{"compound": "Ge2Sc2Te5", "space_group": "P-3m1, #164", "method": "rev-vdW-DF2", "volume [Å³ per atom]": 29}
{"compound": "GeO8SiZr2", "space_group": "I-4, #82", "system": "under biaxial strain of +3% in the (110) plane", "method": "rigid-ion Morse (force field)", "volume [Å³ per atom]": 11}
{"compound": "Au2Br3Cl3Cs2", "space_group": "Fmm2, #42", "system": "under biaxial strain of -2.4% in the (100) plane", "method": "PET-OMAD-S (machine-learned potential)", "remark": "doubtful: this method may have relaxed the cell to another structure than the given one", "volume [Å³ per atom]": 31}
{"compound": "Ba2SnRuO6", "space_group": "Fm-3m", "method": "r²SCAN", "volume [Å³ per atom]": 14}
{"compound": "Al3As2GaPSb", "space_group": "Amm2, #38", "method": "SevenNet-0+D3(BJ) (machine-learned potential)", "volume [Å³ per atom]": 23}
{"compound": "HgMgTe3Zn", "space_group": "P3m1, #156", "method": "PBE+D3", "volume [Å³ per atom]": 33}
{"compound": "B2 GaRu", "method": "MACE-MPA-0 (machine-learned potential)", "volume [Å³ per atom]": 14, "experimental value": "volume = 13.64 Å³/atom (diffraction)"}
{"compound": "In4SSe2Te", "space_group": "Fmm2, #42", "method": "GGA-PBEsol", "volume [Å³ per atom]": 27}